Simulation summary

AlBNP (Pmm2) by optB86b-vdW → calculated band gap 0.00 eV
V2B3 (vanadium boride) (Cmcm), [100] axis strained uniaxially by +3% by hybrid DFT (HSE06) → calculated band gap 0.00 eV
Ga3P2Sb (P-4m2), constrained to the Al3P2Sb lattice by r²SCANh → calculated band gap 1.23 eV; vs expt.: Ga3P2Sb (alloy, F-43m): band gap = 1.65 eV (film)
β1-Cu3Al (Fm-3m), +1.5% uniaxial strain along [111], other dimensions held by r²SCAN+D3(BJ) → calculated band gap 0.00 eV
Zr3RhPd2Al3 intermetallic (P-62m) by hybrid DFT (HSE06) → calculated band gap 0.00 eV
BaSr3I4Br4 (Pm) by hybrid DFT (HSE06) → calculated band gap 4.55 eV
GaBP2 (P-4m2), [100] axis strained uniaxially by +0.8% by DFT (r2SCAN) → calculated band gap 0.70 eV
CCl2F2 (Fdd2), 1.5 GPa by DD-r²SCANH → calculated band gap 9.92 eV
Zr2N2O (I4/mmm) by CAM-B3LYP → calculated band gap 5.74 eV
Pt7Sn intermetallic (Fm-3m) by HSE12s → calculated band gap 0.00 eV
WMoPt2 intermetallic (Pmmm) by HISS → calculated band gap 0.00 eV
Nb3Co4Zn intermetallic (R-3m), constrained to the Cr3Co4Zn lattice by PBEsol+DMFT → calculated band gap 0.00 eV
KLuO2 (potassium lutetium oxide) (P6_3/mmc), constrained to the KYO2 lattice by hybrid DFT (HSE06) → calculated band gap 5.04 eV
Zn2SnSiO6 (R3) by evGW0@r²SCAN → calculated band gap 4.93 eV
CuZnHgBSe4 (I-4), constrained to the CuZnHgBS4 lattice by AM05+U → calculated band gap 1.03 eV
CdCo2P2 (cadmium cobalt phosphide) (I4/mmm), biaxial ε∥ = +0.75%, (100) plane by hybrid DFT (HSE06) → calculated band gap 0.00 eV
CsK3RbF5 (Cm) by hybrid DFT (HSE06) → calculated band gap 7.78 eV
SnGeSiO6 (P312) by DD-r²SCANH → calculated band gap 5.59 eV
Li2PdH6 (lithium palladium hydride) (Fm-3m) by sX-LDA → calculated band gap 2.29 eV
PdNi2Ga (P4/mmm), -0.8% biaxial strain in the (110) plane by HSEsol → calculated band gap 0.00 eV
VGe2I6 (C2/m) by PBEsol+DMFT → calculated band gap 2.08 eV
Th2N2Se (P-3m1), [1-100] axis strained uniaxially by +1% by hybrid DFT (HSE06) → calculated band gap 2.36 eV
chalcopyrite CdGeAs2, uniaxial [110] strain of +3%, laterally clamped by hybrid DFT (HSE06) → calculated band gap 0.30 eV; vs expt.: unstrained CdGeAs2 (I-42d): band gap = 0.57 eV
BeCd3S4 (beryllium cadmium sulfide) (P-43m), biaxial ε∥ = +0.5%, (001) plane by DFT (r2SCAN) → calculated band gap 2.15 eV